Calculated properties

[DFT (LDA)] GeBi2Se2Te2 (space group R3m), ultrathin sheet, 2L (remark: doubtful: the k-points may have missed a band edge, or a crossing of bands): E_vac − E_VBM = 5.31 eV
[DFT (PBE)] cobalt gallium arsenide (Co2GaAs), (001) surface slab, approximately 9 Å thick, indexed in the unit cell of the ordered structure (remark: doubtful): calculated E_gap = 0.00 eV
[RPBE] tantalum phosphide (TaP) (space group P-6m2), (11-20) surface, film 6.6 angstroms in thickness: WF = 4.02 eV
[DFT (PBEsol)] lithium hafnium fluoride (Li2HfF6) (space group P-31m), (11-20) surface, film 10.1 angstroms in thickness: electron affinity χ = 2.88 eV
[DFT (LDA)] tantalum oxide (Ta2O5) (space group Pmmn), (010) surface, film 19.5 angstroms in thickness: electron affinity χ = 5.04 eV; vs observed: Ta2O5 (phase not stated): electron affinity 3.3 eV
[PET-OMat-S (machine-learned potential)] MgZnO2 (space group R-3m), (11-20) surface, 7.6 Å film: surface energy per unit area = 1.71 J/m^2
[DFT (r2SCAN)] SrHBr (space group P4/nmm): cell length a = 4.228 Å, length of lattice vector c = 7.326 Å; vs observed: a = 4.226 Å (powder, Guinier X-ray diffraction)
[DFT (PBEsol)] ordered Si0.5Ge0.5 (space group R-3m), neutral Ge-on-Si antisite (GeSi), Ge-rich limit, 64-atom supercell: formation energy = 0.03 eV
[PET-OMat-S+D3(BJ) (machine-learned potential)] indium aluminum selenide (InAlSe3) (space group R32), (10-10) surface, film 7.8 angstroms in thickness: surface energy per unit area = 0.32 J/m^2
[PBE+D3(BJ)] Al4TeSeS2 (space group P3m1), neutral Al vacancy (site 2 of 4), 32-atom cell (remark: doubtful: the moment doesn't fit the electron count, so bands are partly filled on this k-mesh): net spin magnetisation per cell = 0.556 μB, max. atomic spin moment ms = 0.041 μB
[PBE+D3(BJ)] Ga4TeSe3 (space group P3m1), As substituting for Se (site 1 of 3), under +2.4% of biaxial strain in the (0001) plane, 1 in 12 (remark: doubtful: the moment doesn't fit the electron count, so bands are partly filled on this k-mesh): net spin magnetisation per cell = 0.552 μB, max. atomic spin moment ms = 0.040 μB
[DFT (PBEsol)] β-ZrSi(001) surface, film 9.4 angstroms in thickness (remark: doubtful): electronic density of states near the Fermi level (within about 0.2 eV) = 0.327 states/eV per atom
[PBE+D3(BJ)] SbSI (space group Pnma): E_f = -0.56 eV per atom; vs observed: SbSI (phase not stated): formation enthalpy -25.4 kcal/mol, or -0.367 eV/atom (vapour pressure measurement)
[rev-vdW-DF2] TiZrCN (space group R3m), substitutional B on the C site (BC) (next to 3 Ti and 3 Zr), 1 of 8 replaced (remark: doubtful: it includes the strain energy of another functional's geometry): substitution energy = 1.04 eV
[PBE+D4] EuGe2-type CaSi2 (space group P-3m1), (11-20) surface, 15.5 Å film (remark: doubtful: it includes the strain energy of another functional's geometry): surface energy per unit area = 0.90 J/m^2
[GFN1-xTB (tight binding)] SnCSi10 (space group Cm): atomic volume = 20.4 Å^3/atom
[DFT (PBEsol)] W2MoGe2Si4 (space group Cm), neutral Mo-on-Ge antisite (MoGe) (next to 3 Ge, 3 Mo, 2 Si and 2 W), 27 atoms per supercell: mean outward relaxation of the nearest neighbours around the defect = -0.006 Å, maximum host-atom displacement Δr_max = 0.071 Å
[PBE+D3(BJ)-ATM] InGa3TeSe3 (space group P3m1), Bi substituting for Se (site 2 of 3), 8.33% Bi: calculated ε(lowest unoccupied) − ε(highest occupied) = 0.000 eV
[DFT (LDA)] cadmium tin sulfide (CdSnS3) (space group R3m), ultrathin sheet, 1L (remark: doubtful): WF = 6.75 eV
[DFT (r2SCAN)] intermetallic AuInSn(001) surface (space group C2/m), film 17.4 angstroms in thickness: surface energy per unit area = 0.38 J/m^2
[DFT (LDA)] ruthenium iridium oxide (RuIrO4) (space group Cmmm), substitutional Nb on the Ir site (NbIr), 1 of 4 replaced (remark: doubtful: it includes the strain energy of another functional's geometry): substitution energy = -4.99 eV
[DFT (r2SCAN)] GeHf2O6 (space group C222): cell length a = 5.998 Å, b lattice parameter = 10.03 Å, length of lattice vector c = 6.482 Å, ρ_calc = 4.475 g/cc, average nearest-neighbor distance ⟨dNN⟩ = 1.824 Å, mean nearest-neighbour (NN) distance of germanium for a coordination number of 4 = 1.739 Å
[DFT (PBEsol)] ThCr2Si2-type BaRh2As2 (space group I4/mmm): electronic density of states near the Fermi level (within about 0.2 eV) = 0.667 states/eV per atom
[HSE06@PBE] ordered Hf0.5Zr0.5S2 (space group C2/m), ultrathin sheet, 2L: calculated E_gap = 2.10 eV